First-principles data

MnCs2Cl5Br (I4mm) by SCAN+rVV10 (remark: doubtful) → hole conductivity effective mass (directional harmonic mean) 1.811 mₑ
K2Li2SSe (P4mm) by WC → heat of formation -1.34 eV atom⁻¹
Mg6SO3Se2 (P1) by SevenNet-l3i5 (machine-learned potential) → modulus of rigidity (Hill average) 23.74 GPa, Hill-averaged Young's modulus 63.24 GPa, maximum zone-centre vibrational frequency of the computational cell 501.2 cm⁻¹, ΔE_mix vs. Cc Mg3S2Se and Cc Mg3O2Se 40.22 meV/atom, isotropic Poisson ratio (VRH) 0.332, longitudinal sound speed in the polycrystalline material 5.631 km s⁻¹
TiAg4GeS6 (P1) by DFT (LDA) (remark: doubtful) → hole conductivity effective mass (directional harmonic mean) 2.256 mₑ
Au5Pt (C2/m), at 12 GPa by HSE12 → mean atomic volume 16.1 Å³/atom
TiIrCu4 (F-43m) by PET-MAD-S 1.6 (machine-learned potential) → lowest q = 0 optical phonon frequency ν_opt (minus sign if imaginary) 99.31 cm⁻¹
rock salt magnesium selenide by DFT-HSE06 → calculated bandgap energy 2.66 eV [experimental value: MgSe (zincblende, F-43m): band gap 4.0 eV]
BaRh2Cu (R-3m) by DFT-PBEsol → ab-plane ρ × λ 12.12 10⁻¹⁶ Ω m², isotropic Poisson ratio (VRH) 0.323
ordered Ba0.5Sr0.5AlGaO4 (P-3), +1% biaxial strain in (0001), no Poisson relaxation by DFT-PBEsol → energy relative to the unstrained structure 2.278 meV/atom, avg. in-plane stress (+ = tension) 2.561 GPa
Cd4SnSe2Te3 (R3m) by DFT-HSE06 → density of electronic states g(E) within roughly 0.2 eV on either side of the Fermi level 0.119 states/eV per atom
LaNbO4 (I41/amd) by DFT-HSE06 → calculated bandgap energy 5.82 eV [experimental value: LaNbO4 (C2/c): optical gap 4.35 eV (from a fit that allows for excitons, at an unstated temperature, by diffuse reflectance, on a powder)]
In3Pd2 (P-3m1), ε_[0001] = -2.4%, uniaxial by r2SCAN+SOC → density of electronic states g(E) within roughly 0.2 eV on either side of the Fermi level 0.283 states/eV per atom, energy relative to the unstrained structure 4.394 meV/atom, applied uniaxial stress (σ > 0 for tension) -2.713 GPa
BeCdSn2P4 (I-4) by DFT-r2SCAN → mean atomic volume 22.5 Å³/atom
Sn4AsI3Br2 (C2/m) by PET-OMat-S (machine-learned potential) → polycrystalline shear wave velocity 1.403 km s⁻¹, Debye temperature derived from elastic moduli 137.7 K
Zr4AlSn (I422) by DFT-HSE06 → density of electronic states g(E) within roughly 0.2 eV on either side of the Fermi level 0.541 states/eV per atom
Mg4GeS5 (I4) by TASK → calculated bandgap energy 1.68 eV
ordered CdS0.8Se0.2 (R3m), at 8 GPa by DFT-HSE06 → calculated direct band gap 1.920 eV
InCuCa2 (P4/mmm) by DFT-PBEsol → ρλ along the c-axis 12.81 10⁻¹⁶ Ω m²
HfZr2PbO8 (I-42m), at 5 GPa by DFT-HSE06 → calculated bandgap energy 3.66 eV
Ni3Rh (I4/mmm) by DFT-HSE06 (remark: doubtful: the cell isn't fully relaxed; without LO-TO splitting) → highest-frequency Γ mode without LO–TO splitting 261 cm⁻¹
cadmium sulphide (CdS) (P4_2/mnm) by DFT-r2SCAN → mean atomic volume 26.7 Å³/atom [experimental value: CdS (F-43m): volume 24.81 Å³/atom (diffraction)]
In2Rh3Nb (P4/mmm) by DFT-HSE06 → lowest q = 0 optical phonon frequency ν_opt (minus sign if imaginary) 80.45 cm⁻¹
Ga6Ir2CeLa (Amm2) by DFT-r2SCAN → lowest q = 0 optical phonon frequency ν_opt (minus sign if imaginary) 51.84 cm⁻¹
Au3Nb2Ta (P4/mmm) by MACE-MPA-0 (machine-learned potential) → bulk modulus K 206 GPa
Ga3Al2BN6 (P3m1) by PET-OMat-S (machine-learned potential) → mean atomic volume 10.4 Å³/atom
CS14 (R-3m), at 3 GPa by RS-DDH → calculated direct band gap 3.706 eV
Mg2Hg2Zn3Te7 (R3m) by r2SCAN+rVV10 → heat of formation -0.54 eV atom⁻¹
L12 Ni3Mn, ε_[110] = +1%, uniaxial by MEAM (force field) → mean atomic volume 11.3 Å³/atom [experimental value: unstrained Ni3Mn (Pm-3m): volume 11.60 Å³/atom (diffraction)]
ZrTiZn10 (C2/m) by DFT-PBEsol → density of electronic states g(E) within roughly 0.4 eV on either side of the Fermi level 0.418 states/eV per atom, modulus of rigidity (Hill average) 53.60 GPa, Hill-averaged Young's modulus 137.4 GPa, maximum zone-centre vibrational frequency of the computational cell 255.2 cm⁻¹, ΔE_mix vs. Cmmm TiZn5 and Cmmm ZrZn5 6.066 meV/atom, isotropic Poisson ratio (VRH) 0.281
MgP3 (R-3m), on the lattice of AlP3 by HSEsol → density of electronic states g(E) within roughly 0.2 eV on either side of the Fermi level 0.257 states/eV per atom
aluminum antimonide (AlSb) (P4_2/mnm) by HLE16 → calculated bandgap energy 1.35 eV [experimental value: AlSb (F-43m): band gap 1.6 eV (300 K)]
VCo3Al2 (P4/mmm) by DFT-PBEsol → mean atomic volume 11.4 Å³/atom